DFT results

[PBE] beta-LiAl (space group Fd-3m) (remark: without LO-TO splitting): highest phonon wavenumber at q = 0 (without LO–TO splitting) = 361 cm⁻¹
[r2SCAN] AuCu3-type ThSn3 (space group Pm-3m, No. 221) (remark: without LO-TO splitting): highest phonon wavenumber at q = 0 (without LO–TO splitting) = 132 cm⁻¹
[PBE] InTiO3 (space group Pm-3m, No. 221) (remark: without LO-TO splitting): highest phonon wavenumber at q = 0 (without LO–TO splitting) = 502 cm⁻¹
[SevenNet-l3i5 (machine-learned potential)] TlNbO3 (thallium niobate) (space group Pbcm, No. 57) (remark: without LO-TO splitting): highest phonon wavenumber at q = 0 (without LO–TO splitting) = 880 cm⁻¹
[r2SCAN] ordered AlAs0.5Sb0.5 (space group R3m, No. 160), -1% uniaxial strain along [11-20] (remark: without LO-TO splitting): highest phonon wavenumber at q = 0 (without LO–TO splitting) = 363 cm⁻¹
[PBE] 3C-SiC (space group F-43m), -1% biaxial strain in the (111) plane (remark: without LO-TO splitting): highest phonon wavenumber at q = 0 (without LO–TO splitting) = 797 cm⁻¹ [experiment: unstrained SiC (3C (zinc blende), F-43m): highest zone-centre phonon 797.5 cm⁻¹ (292 K, FTIR reflectance)]
[PET-OMat-S+D3(BJ) (machine-learned potential)] Cd2PI (space group R3m, No. 160), -0.75% biaxial strain in the (0001) plane (remark: without LO-TO splitting): highest phonon wavenumber at q = 0 (without LO–TO splitting) = 303 cm⁻¹
[PBEsol] β-silicon nitride (remark: without LO-TO splitting): highest phonon wavenumber at q = 0 (without LO–TO splitting) = 1043 cm⁻¹ [experiment: highest zone-centre phonon 1047 cm⁻¹ (Raman)]
[PET-OMat-S (machine-learned potential)] ordered Ge0.75Sn0.25 (space group P-6m2, No. 187) (remark: without LO-TO splitting): highest phonon wavenumber at q = 0 (without LO–TO splitting) = 257 cm⁻¹
[LDA] ZrPdS4 (space group P2/m, No. 10) (remark: without LO-TO splitting): highest phonon wavenumber at q = 0 (without LO–TO splitting) = 337 cm⁻¹
[PBE] CaGa2P2 (space group P6_3/mmc, No. 194) (remark: without LO-TO splitting): highest phonon wavenumber at q = 0 (without LO–TO splitting) = 315 cm⁻¹
[PBE] LiAlO2 (lithium aluminum oxide) (space group R-3m, No. 166) (remark: without LO-TO splitting): highest phonon wavenumber at q = 0 (without LO–TO splitting) = 829 cm⁻¹
[Stillinger-Weber (force field)] ordered Cd0.5Zn0.5S (space group P3m1, No. 156) (remark: without LO-TO splitting): highest phonon wavenumber at q = 0 (without LO–TO splitting) = 448 cm⁻¹
[PBE] NaCl-type aluminum arsenide (remark: without LO-TO splitting): highest phonon wavenumber at q = 0 (without LO–TO splitting) = 174 cm⁻¹ [experiment: AlAs (zinc blende, F-43m): highest zone-centre phonon 363 cm⁻¹ (Raman)]
[MACE-MPA-0 (machine-learned potential)] CaSc2ZrO6 (space group P2_1/c, No. 14) (remark: without LO-TO splitting): highest phonon wavenumber at q = 0 (without LO–TO splitting) = 720 cm⁻¹
[r2SCAN] Ag3NbS4 (space group P-43m) (remark: without LO-TO splitting): highest phonon wavenumber at q = 0 (without LO–TO splitting) = 389 cm⁻¹
[PET-OMat-S (machine-learned potential)] Al3AsSb2 (space group Imm2, No. 44), +2.4% biaxial strain in the (001) plane (remark: without LO-TO splitting): highest phonon wavenumber at q = 0 (without LO–TO splitting) = 322 cm⁻¹
[BLYP] ordered Sn0.5Si0.5 (space group Pmma, No. 51) (remark: without LO-TO splitting): highest phonon wavenumber at q = 0 (without LO–TO splitting) = 362 cm⁻¹
[PET-MAD-S 1.6 (machine-learned potential)] ordered In0.5Ga0.5S, atomically thin sheet, -2% biaxial strain in its plane (remark: without LO-TO splitting): highest phonon wavenumber at q = 0 (without LO–TO splitting) = 346 cm⁻¹
[SevenNet-0 (machine-learned potential)] ordered W0.6Mo0.4Si2 (space group C2/m, No. 12) (remark: without LO-TO splitting): highest phonon wavenumber at q = 0 (without LO–TO splitting) = 351 cm⁻¹
[SevenNet-0 (machine-learned potential)] AlSb (aluminum antimonide) (space group Pmmn, No. 59), +1.6% biaxial strain in the (100) plane, other dimensions held (remark: doubtful; without LO-TO splitting): highest phonon wavenumber at q = 0 (without LO–TO splitting) = 111 cm⁻¹ [experiment: unstrained AlSb (F-43m): highest zone-centre phonon 319 cm⁻¹ (infrared reststrahlen reflectivity)]
[PBEsol] wurtzite indium antimonide (space group P6_3mc, No. 186), -1% biaxial strain in the (0001) plane (remark: without LO-TO splitting): highest phonon wavenumber at q = 0 (without LO–TO splitting) = 179 cm⁻¹ [experiment: unstrained InSb (zinc blende, F-43m): highest zone-centre phonon 180 cm⁻¹ (Raman spectroscopy)]
[PBEsol] Sr2TiPbO6 (space group I4/m, No. 87) (remark: without LO-TO splitting): highest phonon wavenumber at q = 0 (without LO–TO splitting) = 731 cm⁻¹
[vdW-DF-C09] CaCl2 (calcium chloride) (space group R-3m, No. 166) (remark: without LO-TO splitting): highest phonon wavenumber at q = 0 (without LO–TO splitting) = 232 cm⁻¹